Calculated properties

crystal & space group & case & theory & remark & result & experiment \\
\hline
Sr4Sn3Si & Pmm2 & - & MACE-MPA-0 (machine-learned potential) & - & volume 33.1 Å³ per atom & - \\
chalcopyrite AgInSe2 & - & - & r²SCAN & - & elastic constant C33 60.51 GPa; elastic constant C44 19.00 GPa; Poisson's ratio (Hill average) 0.378; longitudinal speed of sound in a polycrystal 3.509 km/s; transverse speed of sound in a polycrystal 1.555 km/s; elastic Debye temperature 172.0 K & longitudinal speed of sound 3.3 km/s (by ultrasonic resonance interference, on a polycrystal), transverse speed of sound 1.515 km/s (tetragonal chalcopyrite, ceramic, ultrasonic resonance interference), Debye temperature 138 K (chalcopyrite, single crystal) \\
AlVCl4I2 & C2/m & on the lattice of VCrCl4I2 & r2SCAN+rVV10 & - & largest spin moment on one atom 1.864 μB & - \\
BAl3P4 & Amm2 & - & GGA-PBEsol & - & hole mass (harmonic mean over directions) 0.331 m_e & - \\
TiRh2Al & Fm-3m & - & TM & - & formation energy -0.97 eV per atom & - \\
CdSnP2 & P-4m2 & - & GGA-PBEsol & doubtful: it relaxed to a cell whose proportions differ from the given one's by over 8% & volume 25.1 Å³ per atom & - \\
CoFe & Pmma & - & mBEEF & not the ground state & theoretical band gap 0.00 eV & CoFe (phase not stated): band gap 0 eV (metallic, no gap) \\
LaCoO3 & R-3c & +1% biaxial strain in the (0001) plane & DFT-LDA & - & density of states within about 0.2 eV of the Fermi level 0.657 states/eV per atom & - \\
Au6CuAl2 & C2/m & +2.4% biaxial strain in the (001) plane & GGA-PBEsol & - & density of states within about 0.2 eV of the Fermi level 0.287 states/eV per atom; energy relative to the unstrained cell 6.041 meV/atom; mean in-plane stress, positive in tension 2.760 GPa & - \\
YPt2Ni & P4/mmm & - & GGA-PBEsol & - & magnetic moment 0.08 μB per atom & - \\
Nb4Se3S5 & Cm & Cm order with 50% unlike pairs & rev-vdW-DF2 & doubtful: it includes the strain energy of another functional's geometry & energy relative to the Cm order with 58% unlike pairs 1.997 meV/atom & - \\
CaTa2O6 & P4/mmm & - & GGA-PBEsol & doubtful & electron effective mass 0.40 electron masses & - \\
Ta2CoIrGe2 & Pmc2_1 & +2.4% biaxial strain in the (100) plane, other dimensions held & r²SCAN & - & energy relative to the unstrained cell 26.71 meV/atom; mean in-plane stress, positive in tension 11.66 GPa & - \\
A15 Mo3Pt & - & at 20 GPa & HSE & - & density of states within about 0.2 eV of the Fermi level 0.485 states/eV per atom & - \\
2H-ZnSe & - & +3% uniaxial strain along [11-20] & HSE & - & theoretical smallest direct gap 2.264 eV; hole mass (harmonic mean over directions) 0.369 m_e; energy relative to the unstrained cell 4.790 meV/atom; uniaxial stress, positive in tension 2.184 GPa & unstrained ZnSe (phase not stated): hole mass 0.6 m_e (300 K, zincblende and wurtzite not distinguished); unstrained ZnSe (wurtzite, P63mc): band gap 2.83 eV (300 K) \\
Au4Cu4Ge & I4/mmm & - & HSE12s & - & volume 15.3 Å³ per atom & - \\